Computed values

| crystal | symmetry | case | functional | remark | cell volume per atom [Å³ per atom] | expt. |
|---|---|---|---|---|---|---|
| Mo2Ag2CuAl3 | P4mm | - | DFT-HSE06 | - | 15 | - |
| Mg5Lu | P4/mmm | - | DFT-r2SCAN | - | 23 | - |
| tetragonal CsCaBi | P4/nmm, tetragonal | at 3 GPa | DFT-PBEsol | - | 38 | - |
| tetragonal Rb2Sc2Bi2S | I4/mmm, tetragonal | - | r2SCAN+rVV10 | - | 33 | - |
| triclinic C20H20F6O4PS12 | P-1, triclinic | at 1.5 GPa | r2SCAN+D3(BJ) | - | 11 | C20H20F6O4PS12 (P-1) at ambient pressure: volume = 12.20 Å³/atom (293 K, diffraction) |
| MgSn2Se3 | C2/m | C2/m order | MACE-MPA-0 (machine-learned potential) | - | 26 | - |
| CaC2-type YC2 | - | +2% uniaxial strain along [110] | PET-OMat-S (machine-learned potential) | - | 14 | unstrained YC2 (I4/mmm): volume = 13.95 Å³/atom (diffraction) |
| tetragonal CrHg3 | I4/mmm, tetragonal | - | DFT (LDA) | not the ground state | 19 | - |